| compound | space group | case | method | remark | result | measured |
|---|---|---|---|---|---|---|
| ordered ZnSnP1.5As0.5 | C2, #5 | - | PET-MAD-S 1.6 (machine-learned potential) | - | V/N 23.3 Å³ per atom | - |
| ordered Hg0.6Zn0.4Te | R3m, #160 | - | HISS+SOC | - | calculated Eg (direct) 0.516 eV | - |
| GdCuMnGe2 | I-4m2, #119 | -2.4% biaxial strain in the (100) plane | r2SCAN meta-GGA | - | near-Fermi-level density of states (DOS, window half-width ≈ 0.2 eV) 0.398 states/eV per atom; spin polarization near the Fermi level -37.06 %; highest spin magnetic moment among all atomic sites 7.187 μB; strain energy per atom 13.62 meV/atom; avg. in-plane stress (+ = tension) -5.335 GPa | - |
| B8 barium oxide | - | -1.2% uniaxial strain along [1-100] | rigid-ion Morse (force field) | without LO-TO splitting | top zone-centre optical mode 465 cm⁻¹ | unstrained BaO (Fm-3m): highest zone-centre phonon = 146 cm⁻¹ (infrared TO mode) |
| Ba2AlNbO6 | Fm-3m | - | DFT (PBEsol) | doubtful | hole effective mass mh* harmonically averaged over directions 1.175 m₀ | - |
| NaAlPH | P63mc, #186 | - | r2SCAN meta-GGA | - | formation enthalpy -0.59 eV/atom | - |
| CsInRuH6 | P312, #149 | - | r2SCAN meta-GGA | - | C33 59.83 GPa; C44 0.74 GPa; Poisson's ratio (Voigt–Reuss–Hill average) 0.394 | - |
| silicon tetraiodide | I-42m, #121 | - | r2SCAN+D3(BJ) | without LO-TO splitting | top zone-centre optical mode 387 cm⁻¹ | - |
| LiSnAs | P63mc, #186 | - | DFT (PBEsol) | without LO-TO splitting | top zone-centre optical mode 267 cm⁻¹ | - |
| Na2Al2P2S | C2/m, #12 | - | PET-OMat-S (machine-learned potential) | - | bulk modulus B0 34 GPa | - |
| ordered Ba0.5Ca0.5Au2Si2 | Cmmm, #65 | - | r2SCAN meta-GGA | - | formation enthalpy -0.48 eV/atom | - |
| Ti3Cr2Si2C7 | R3m, #160 | - | SevenNet-l3i5 (machine-learned potential) | - | formation enthalpy 0.00 eV/atom | - |
| W5Ag | Cmmm, #65 | -2% biaxial strain in the (001) plane | r2SCAN meta-GGA | - | longest center-to-vertex distance in the W coordination polyhedron 3.223 angstrom; lattice strain Δd/d0 of the (001) planes 1.790 % | - |
| FePb | P6/mmm, #191 | - | HSE06 hybrid DFT | without LO-TO splitting | top zone-centre optical mode 225 cm⁻¹ | - |
| Sn2TeMoS8 | P3m1, #156 | - | HSE06 hybrid DFT | doubtful: it includes the strain energy of another functional's geometry | formation enthalpy -0.05 eV/atom | - |
| Rh2PdSn | I4/mmm, #139 | - | r2SCAN meta-GGA | - | a 4.108 angstrom; c lattice constant 7.306 angstrom; mass per unit volume 11.61 g/cc; ⟨dNN⟩ 2.749 angstrom | - |
| CdHgZn2S4 | P3m1 | - | DFT (PBEsol) | doubtful | mean high-frequency relative permittivity 7.158; orientation-averaged phonon thermal conductivity at room temperature 2.768 W/mK; κ_lat ⊥ c at room temperature 3.398 W/mK; lattice thermal conductivity κL along c at room temperature 1.508 W/mK; lattice thermal conductivity (κxx + κyy + κzz)/3 at room temperature with one isotope per element 2.826 W/mK; long-wavelength index of refraction (isotropic average) 2.675 | - |
| ZrNi2As2 | I4/mmm, #139 | - | HSE06 hybrid DFT | without LO-TO splitting | top zone-centre optical mode 281 cm⁻¹ | - |
| LaAl4AgS8 | R3m | - | r2SCAN meta-GGA | - | hole effective mass mh* harmonically averaged over directions 0.848 m₀ | - |
| ZrCuSn | P63mc, #186 | +1.5% biaxial strain in the (0001) plane, other dimensions held | SCAN | - | near-Fermi-level density of states (DOS, window half-width ≈ 0.2 eV) 0.318 states/eV per atom | - |
| ruthenium | Fm-3m, #225 | - | DFT-LDA | - | near-Fermi-level density of states (DOS, window half-width ≈ 0.4 eV) 1.036 states/eV per atom | - |
| K2NiF4-type dicalcium silicate | I4/mmm, #139 | +2% biaxial strain in the (100) plane, other dimensions held | r2SCAN meta-GGA | - | lowest zone-centre optic mode frequency (negative when imaginary) 184.9 cm⁻¹; mean high-frequency relative permittivity 3.494; long-wavelength index of refraction (isotropic average) 1.869 | unstrained Ca2SiO4 (larnite): refractive index = 1.715 (at 589 nm, single tabulated value) |
| GaAl2P2Sb | Imm2, #44 | - | rSCAN | - | V/N 23.0 Å³ per atom | - |
| Y2NiIn | P4/mmm | - | DFT (PBEsol) | - | calculated energy band gap 0.00 eV | - |